Task: estimate the DFT-r2SCAN result for GaHfNi (P-62m).
Answer: K_0 163 GPa

Q: What does r2SCAN+U give for NiO4W (P2/c)?
A: The K_0 is 175 GPa.
As measured, it has a bulk modulus of 137 GPa (monoclinic wolframite, powder, high-pressure synchrotron XRD).

Q: What does DFT-r2SCAN give for In2NTi2 (P63/mmc)?
A: The K_0 is 116 GPa.

Task: estimate the DFT-r2SCAN result for Zn2HfO4 (P4322).
Answer: K_0 164 GPa

Task: estimate the DFT-r2SCAN result for CTeY2 (R-3m).
Answer: K_0 91 GPa

Q: What does r2SCAN+rVV10 give for Cs2Te2 (Pbam)?
A: The K_0 is 16 GPa.

Q: What does DFT-r2SCAN give for Ga2GeN4Zn (I-42m)?
A: The K_0 is 193 GPa.

Q: What does r2SCAN+U+rVV10 give for O8SnTi3 (P2)?
A: The K_0 is 223 GPa.

Task: estimate the DFT-r2SCAN result for Al5Ni (I4/mcm).
Answer: K_0 104 GPa

Task: estimate the r2SCAN+rVV10 result for Cs2Mg2Te3 (C2/m).
Answer: K_0 20 GPa

Task: estimate the DFT-r2SCAN result for FeAs2 (Pnnm).
Answer: K_0 150 GPa

Task: estimate the DFT-r2SCAN result for Fe4Ni15Rh (P4/mmm).
Answer: K_0 213 GPa

Task: estimate the DFT-r2SCAN result for O32V25 (C2).
Answer: K_0 178 GPa

Q: What does DFT-r2SCAN give for AsNiRb (C2/m)?
A: The K_0 is 24 GPa.

Task: estimate the r2SCAN+U result for crednerite CuMnO2.
Answer: K_0 127 GPa
In the lab, CuMnO2 (C2/m) shows a bulk modulus of 116 GPa (monoclinic distorted delafossite, powder, synchrotron XRD in diamond anvil cell).

Q: What does r2SCAN+U give for HfO4V (P2/c)?
A: The K_0 is 245 GPa.

Q: What does DFT-r2SCAN give for InNi5 (P6/mmm)?
A: The K_0 is 171 GPa.

Q: What does r2SCAN+U give for CaFeLaMoO6 (Pc)?
A: The K_0 is 179 GPa.

Task: estimate the DFT-r2SCAN result for millerite (NiS) (R3m).
Answer: K_0 74 GPa
In experiments on it, the bulk modulus is 111 GPa (single crystal, single-crystal X-ray diffraction to 34.7 GPa).

Q: What does DFT-r2SCAN give for B2BaS4 (Cc)?
A: The K_0 is 32 GPa.

Task: estimate the r2SCAN+rVV10 result for AsHLiY (P4/nmm).
Answer: K_0 58 GPa

Q: What does DFT-r2SCAN give for Ti5Nb3 (Pmm2)?
A: The K_0 is 120 GPa.

Q: What does r2SCAN+U give for V2Mo2O11 (R-3m)?
A: The K_0 is 58 GPa.

Task: estimate the r2SCAN+rVV10 result for NiTaTe2 (Pmna).
Answer: K_0 46 GPa

Q: What does r2SCAN+rVV10 give for Al4BaS7 (Pmn21)?
A: The K_0 is 40 GPa.

Q: What does DFT-r2SCAN give for Cl8InNa5 (Cmmm)?
A: The K_0 is 18 GPa.

Q: What does r2SCAN+rVV10 give for KDy2Cu3S5 (Cmcm)?
A: The K_0 is 64 GPa.

Q: What does r2SCAN+rVV10 give for Li2O5Si2 (Ccc2)?
A: The K_0 is 85 GPa.

Task: estimate the DFT-r2SCAN result for GeO8Zr3 (I-42m).
Answer: K_0 218 GPa

Task: estimate the DFT-r2SCAN result for Cs2H6Pd (Fm-3m).
Answer: K_0 13 GPa

Task: estimate the DFT-r2SCAN result for Al2CS (P-3m1).
Answer: K_0 44 GPa

Task: estimate the DFT-r2SCAN result for AsCrFe (P-62m).
Answer: K_0 79 GPa